Calculated properties

| formula | symmetry | case | theory | remark | result | measured |
|---|---|---|---|---|---|---|
| VSnS4 | P2/m | on the lattice of VSnSe4 | DFT-HSE06 | - | largest on-site spin moment 1.194 Bohr magnetons | - |
| NaO3I | P213 | - | DFT-PBEsol | - | calculated energy band gap 3.8 eV | - |
| FeNiO2 | C2/m | +1% biaxial strain in the (100) plane | revPBE | - | atomic volume 10 Å^3/atom | - |
| monoclinic FeO₆Zn₅ | Cm, No. 8 | - | MACE-MPA-0 (machine-learned potential) | - | compression modulus 125 GPa | - |
| cubic tellurium | Pm3̄m, No. 221 | biaxial ε∥ = -1.5%, (110) plane | MACE-MPA-0 (machine-learned potential) | - | strain energy Es 2.067 meV per atom; average in-plane stress (tensile positive) -0.679 GPa | - |
| tetragonal TiW₄ | I4/m, No. 87 | - | PET-OMAD-S (machine-learned potential) | - | elastic constant C44 94.65 GPa; Poisson's ratio (Hill) 0.334; polycrystalline longitudinal sound velocity 4.724 km/s; aggregate shear-wave velocity VS 2.358 km/s; θD from the mean sound velocity 315.1 K | - |
| orthorhombic FeMnNi₅Pd | Immm, No. 71 | - | DFT-PBEsol | - | polycrystalline longitudinal sound velocity 6.139 km/s; aggregate shear-wave velocity VS 3.366 km/s; θD from the mean sound velocity 497.1 K | - |
| rhombohedral Al₄AuPd | R3̄m, No. 166 | at 7.5 gigapascals | PET-MAD-S 1.6 (machine-learned potential) | - | atomic volume 17 Å^3/atom | - |
| monoclinic ordered Si₂.₅Ge₀.₅N₄ | Pm, No. 6 | - | GFN1-xTB (tight binding) | - | atomic volume 12 Å^3/atom | - |
| monoclinic Cd₂MgTe₄Zn | Pm, No. 6 | - | DFT-PBEsol | doubtful | static relative permittivity 11 | - |
| rhombohedral ordered InP₀.₄As₀.₆ | R3m, No. 160 | - | HSE03 | - | calculated lowest direct band-gap energy E_dir 0.600 eV | InP0.4As0.6 (alloy, F-43m): band gap 0.79 eV (film, 77 K, photoluminescence) |
| gallium nitride | - | - | DFT-PBE | - | atomic volume 12 Å^3/atom | volume 11.52 Å³/atom (diffraction) |
| tetragonal niobium diarsenide | I4/mmm, No. 139 | - | DFT-r2SCAN | - | elastic constant C13 73.83 GPa; elastic constant C33 282.2 GPa; elastic constant C44 77.69 GPa; Poisson's ratio (Hill) 0.234; polycrystalline longitudinal sound velocity 5.795 km/s; aggregate shear-wave velocity VS 3.416 km/s | - |
| tetragonal Te₅Tl₂ | I4/m, No. 87 | - | PET-OMAD-S (machine-learned potential) | - | formation energy per atom 0.0 eV/atom | - |
| tetragonal ordered Hf₀.₅Zr₀.₅O₂ | P4̄m2, No. 115 | biaxial ε∥ = +1.6%, (001) plane | HSE06@PBE | - | calculated energy band gap 6.0 eV | - |
| tetragonal ordered Cs₀.₆Na₀.₄Br | I4/mmm, No. 139 | - | DFT-PBE | - | formation energy per atom -1.7 eV/atom | - |
| cubic perovskite AlBiO₃ | - | - | PBEsol+D3(BJ) | - | atomic volume 10 Å^3/atom | - |
| cubic strontium hexaboride | Pm3̄m, No. 221 | - | DFT-PBEsol | - | atomic volume 10 Å^3/atom | - |
| trigonal MgS₂Se₂Zn₃ | P3m1, No. 156 | at 4 gigapascals | WC | - | electron effective mass m* 0.16 mₑ | - |
| BiMnSbSe₄ | - | nanosheet | WC | - | largest on-site spin moment 4.214 Bohr magnetons | - |
| monoclinic ordered CuCl₀.₂₅I₀.₇₅ | Cm, No. 8 | - | GLLB-SC | - | electron effective mass m* 0.24 mₑ | - |
| hexagonal Br₂MoN₂Nb | P6̄m2, No. 187 | - | DFT-PBEsol | - | atomic volume 15 Å^3/atom | - |
| monoclinic BeHg₃Se₆Zn₂ | Cm, No. 8 | - | DFT-r2SCAN | - | ρ 6.713 g/cm3; avg. NN distance rNN 2.441 Å; lattice parameter a 21.65 Å; unit-cell parameter b 4.116 Å; lattice parameter c 7.144 Å; angle between the a and c axes of the conventional cell 109.2 degrees | - |
| trigonal CdHgSe₃Zn | P3m1, No. 156 | - | Stillinger-Weber (force field) | - | atomic volume 26 Å^3/atom | - |
| tetragonal NbO₈Rb₃ | I4̄2m, No. 121 | cell parameters taken from K₃NbO₈ | DFT-PBEsol | - | avg. NN distance rNN 1.829 Å; mean first-shell distance ⟨R⟩ for the Rb site 2.914 Å | - |
| orthorhombic GeO₈Si₂Sn | Cmm2, No. 35 | biaxial ε∥ = -2%, (001) plane | LAK | - | electron effective mass m* 0.34 mₑ | - |
| orthorhombic As₃In₆PSb₂ | Pmm2, No. 25 | - | DFT (LDA) | - | lowest zone-center optical phonon frequency (negative if imaginary) 29.04 cm^-1 | - |
| cubic ordered NaIn₀.₅Al₀.₅ | F4̄3m, No. 216 | - | DFT-PBEsol | without LO-TO splitting | maximum zone-center phonon frequency (no LO-TO splitting) 203 cm^-1 | - |
| rhombohedral AsB₂Sb | R3m, No. 160 | - | PET-OMat-S (machine-learned potential) | - | atomic volume 16 Å^3/atom | - |
| KSrBr3 | P4/mbm | on the lattice of KSrCl3 | PET-OMAD-S (machine-learned potential) | - | compression modulus 39 GPa | - |
| Ge3Si3N8 | Cc | +2% biaxial strain in the (100) plane | DFT-PBE | - | atomic volume 12 Å^3/atom | - |
| Hf3Nb2N5 | R-3m | at 12 GPa | DFT-r2SCAN | - | lattice parameter a 3.119 Å; lattice parameter c 38.38 Å; ρ 12.19 g/cm3; avg. NN distance rNN 2.203 Å; shortest N–neighbor distance in the first coordination shell 2.186 Å; largest N–ligand distance in the first coordination shell 2.227 Å | - |